## Ti3O [R32], at 4 GPa
r2SCAN meta-GGA results
a-axis length: 5.097 Å
lattice constant c: 28.41 Å
crystallographic density Dx: 4.975 g/cm³
average nearest-neighbor distance ⟨dNN⟩: 2.057 Å
shortest bond length from O to its first coordination sphere: 2.056 Å
longest O–neighbour distance in the first coordination sphere: 2.061 Å

## RbMgSb [P4/nmm]
r2SCAN meta-GGA results
c13: 12.92 GPa
c33: 31.91 GPa
c44: 9.12 GPa
isotropic Poisson ratio (VRH): 0.244
polycrystalline longitudinal elastic wave velocity vl: 3.311 km/s
aggregate shear-wave velocity VS: 1.925 km/s

## PbSnO2 [Pmmn]
rev-vdW-DF2 results
volume per atom: 21.3 A^3/atom

## Hf5Al2N3 [R-3m]
HSE03 results
DOS within ~0.2 eV of EF: 0.282 states/eV per atom

## BaFeS2O8 [P-3m1], -0.75% uniaxial strain along [0001]
GGA-PBEsol results
volume per atom: 14.2 A^3/atom

## Na2MnSnSe4 [I-4], -1.2% uniaxial strain along [001]
PET-OMat-S (machine-learned potential) results
remark: doubtful: it relaxed to a cell whose proportions differ from the given one's by over 8%
volume per atom: 30.0 A^3/atom

## SrAuSi2 [Cmcm], on the lattice of SrPdSi2
HSE06 hybrid DFT results
DOS within ~0.2 eV of EF: 0.296 states/eV per atom

## Cu2ZnGeSTe3 [Aem2]
optPBE-vdW results
remark: doubtful: it includes the strain energy of another functional's geometry
E_f: -0.22 eV/atom

## Ta2NbW2V4 [C2/m], on the lattice of Ta2NbW2Mo4
GGA-PBEsol results
DOS within ~0.2 eV of EF: 1.356 states/eV per atom

## AgCu2Sn5 [Cm]
rev-vdW-DF2 results
theoretical energy band gap: 0.00 eV

## Ta8Nb3 [C2/m], at 1.5 GPa
r2SCAN meta-GGA results
volume per atom: 17.9 A^3/atom

## Sn4SSe3 [C2/m], -0.8% uniaxial strain along [001]
WC results
theoretical energy band gap: 0.00 eV
experiment: unstrained Sn4SSe3 (alloy, Pnma): band gap 0.99 eV (77 K)

## NpTeO5, sheet
HISS results
net magnetization: 0.14 μB per atom

## Mg3IrAu2 [P4/mmm]
r2SCAN meta-GGA results
DOS within ~0.2 eV of EF: 0.260 states/eV per atom
Hill shear modulus: 48.13 GPa
modulus of elasticity (Hill average): 125.9 GPa
c11: 168.2 GPa
c12: 79.37 GPa
c13: 92.43 GPa

## C49 TiSi2 [Cmcm]
HSE06 hybrid DFT results
theoretical energy band gap: 0.00 eV
experiment: band gap 0 eV (C49, metallic, no gap)

## YLu2Au3 [P4/mmm]
r2SCAN meta-GGA results
volume per atom: 22.1 A^3/atom

## C16H10ZnN4O2 [P-1], at 2 GPa
PBEsol+D3(BJ) results
remark: doubtful
electron effective mass: 6.10 mₑ

## Nb7Cu [I4/mmm], +3.6% shear strain between [001] and [100]
BEEF-vdW results
DOS within ~0.2 eV of EF: 1.081 states/eV per atom

## Sc4Ir2Mg [R-3m], on the lattice of Sc4Ir2Zn
r2SCAN meta-GGA results
theoretical energy band gap: 0.00 eV

## TiNbSb [P4/nmm]
r2SCAN+rVV10 results
remark: doubtful: it includes the strain energy of another functional's geometry
E_f: -0.38 eV/atom

## Mn6S4SeTe [Cm], on the lattice of Cd6S4SeTe
BEEF-vdW results
largest local spin magnetic moment μ_spin: 4.475 Bohr magnetons

## LuAu4 [C2/m]
r2SCAN meta-GGA results
remark: doubtful: it includes the strain energy of another functional's geometry
E_f: -0.62 eV/atom

## Ti2FeCo2 [Immm]
EAM (force field) results
volume per atom: 14.2 A^3/atom

## SnSb [Pmna]
N12 results
DOS within ~0.4 eV of EF: 0.485 states/eV per atom